Within GFN1-xTB (tight binding), ZrSSe [#12] (+0.75% uniaxial strain along [010]) (remark: doubtful: it relaxed to a cell whose proportions differ from the given one's by over 8%) is found to have an energy relative to the unstrained cell of 0.244 meV/atom and a uniaxial stress, positive in tension of 0.471 GPa.
tin nitride (Sn3N4) [#159] was studied in PBE+D3 (remark: doubtful), where its hole mass (harmonic mean over directions) equals 1.501 m_e.
V2Fe3CoGa2 [R3m] was studied in PBEsol, where its net magnetic moment equals 0.12 μB/atom.
Tm4Ni13C4 [Cmmm] was studied in PBE (remark: 4f levels left out), where its calculated gap between filled and empty bands at the mesh's k-points, which can be wider than the band gap (0 if under 0.1 eV) equals 0.00 eV.
NiPdGeSi [#26] (-1.2% uniaxial strain along [100]) was studied in PBE, where its calculated band gap equals 0.00 eV.
ordered W0.75Mo0.25Se2 [#44] (-0.8% biaxial strain in the (010) plane) was studied in GFN1-xTB (tight binding), where its energy relative to the unstrained cell equals 1.441 meV/atom and its mean in-plane stress, positive in tension equals -1.546 GPa.
silicon carbide (SiC) [#8] was studied in r2SCAN, where its volume equals 10.8 Å³/atom. Experiment gives SiC (R3m) a volume of 10.35 Å³/atom (diffraction).
ordered Ga0.5Al0.5Sb [#156] (+2% biaxial strain in the (11-20) plane) was studied in MACE-MPA-0 (machine-learned potential), where its energy relative to the unstrained cell equals 7.031 meV/atom and its mean in-plane stress, positive in tension equals 1.857 GPa.
Within PBE, MnOTe [#44] (-2% biaxial strain in the (001) plane) is found to have a density of states within about 0.4 eV of the Fermi level of 0.377 states/eV per atom and a largest spin moment on one atom of 3.127 μB.
Within PET-OMAD-S (machine-learned potential), HgCd2S2Se [#156] (-0.8% biaxial strain in the (0001) plane) (remark: without LO-TO splitting) is found to have a highest zone-center phonon frequency of 284 cm-1.
Mn2CoCuSb2 [R3m] was studied in PET-OMat-S (machine-learned potential), where its bulk modulus equals 94 GPa.
CrPtTm2O6 [#14] was studied in PBE+U, where its formation energy equals -2.75 eV/atom.